NiPd$_2$Zn$_9$ (P$\bar{1}$) by DFT (r2SCAN) → shortest Ni–Zn distance 2.53 Å, shortest Pd–Zn distance 2.54 Å, shortest Zn–Zn distance 2.58 Å
Cs$_2$UOCl$_5$ (I4mm) by r2SCAN+U → volume per atom 32.9 Å³ per atom
strontium diazenide (SrN$_2$) (C2/c) by DFT (r2SCAN) → modulus of rigidity (G) 38.0 GPa, Young's modulus 95.9 GPa, lateral contraction ratio ν 0.26, theoretical density 4.16 g/cm3, bulk modulus 66.9 GPa, universal anisotropy factor A$_U$ 1.6 [expt.: SrN2 (I4/mmm): bulk modulus = 78 GPa (298 K, synchrotron powder XRD in a diamond-anvil cell)]
C14H15NO7 (P21) by hybrid DFT (HSE06) → calculated band gap 3.67 eV
TiNbFe$_2$ (P4/mmm) by DFT (r2SCAN) → EFG tensor eigenvalue V$_{zz}$ for Ti -0.31 ×10²¹ V/m², EFG asymmetry parameter η at the Ti site 0.00, Ti quadrupolar coupling constant C$_Q$ (absolute value) 1.83 MHz, max. NQR freq. (Ti) 0.393 MHz, EFG tensor eigenvalue V$_{zz}$ for Nb 0.41 ×10²¹ V/m², EFG asymmetry parameter η at the Nb site 0.00
K$_2$Mo$_3$As$_4$O$_{20}$ (C2/c) by DFT (r2SCAN) → energy separation between the two highest valence bands 0.00 eV
Sr$_2$Pt$_8$P (Amm2) by DFT (r2SCAN) → occupation n_5d per Pt atom 9.0, occupied Pt 5d band centre relative to E$_F$ -3.19 eV, occupation n_3p per P atom 3.5, occupied P 3p band centre relative to E$_F$ -5.56 eV
Hf2BiP (P63/mmc) by DFT (r2SCAN) → volume-normalized absorption cross section of a small nanosphere in water (400–700 nm) 12 μm²/μm³, volume-normalized absorption cross section of a small nanosphere in water (700–1350 nm) 5.6 μm²/μm³
MoMn$_2$Pd$_9$ (P4/mmm) by DFT (r2SCAN) → avg. Bader charge (Mo) 1.08 e, avg. Bader charge (Mn) 0.95 e, avg. Bader charge (Pd) -0.33 e
Ir3ZnAl2 (P4/mmm) by DFT (r2SCAN) → avg. Bader vol. (Ir) 20.9 Å^3, avg. Bader vol. (Zn) 9.6 Å^3, avg. Bader vol. (Al) 4.1 Å^3
Li2VF6 (P42/mnm) by r2SCAN+U → avg. Bader charge (Li) 0.92 e, avg. Bader charge (V) 2.45 e, avg. Bader charge (F) -0.72 e
CsNa2TeCl (Cmcm) by r2SCAN+rVV10 → Cl quadrupolar coupling constant C$_Q$ (absolute value) 4.03 MHz, max. NQR freq. (Cl) 2.08 MHz
LaMg2InSn (I4mm) by DFT (r2SCAN) → EFG tensor eigenvalue V$_{zz}$ for Sn 10.5 ×10²¹ V/m², EFG asymmetry parameter η at the Sn site 0.00
aluminum thiophosphate (AlPS$_4$) (P2$_1$/c) by r2SCAN+rVV10 → avg. Bader vol. (Al) 5.3 Å^3, avg. Bader vol. (P) 10.4 Å^3, avg. Bader vol. (S) 30.8 Å^3
VNi$_2$Al$_3$ (P4/mmm) by DFT (r2SCAN) → interband imaginary permittivity ε″ at 0.5 eV 27, interband imaginary permittivity ε″ at 0.75 eV 34, interband imaginary permittivity ε″ at 1 eV 43, interband imaginary permittivity ε″ at 1.25 eV 37, interband imaginary permittivity ε″ at 1.5 eV 35, interband imaginary permittivity ε″ at 2 eV 20
ScV$_2$Ni$_9$ (P4/mmm) by DFT (r2SCAN) → intraband plasma frequency 1.84 eV, rms electron group velocity at E$_F$ 1.30 ×10⁵ m/s, figure of merit ρ$_{0λ}$ 21.6 ×10⁻¹⁶ Ω m², lowest plasma frequency ω$_p$ 1.17 eV, ω$_p$,max 2.09 eV, product of resistivity and electron mean free path along the most favourable axis 16.9 ×10⁻¹⁶ Ω m²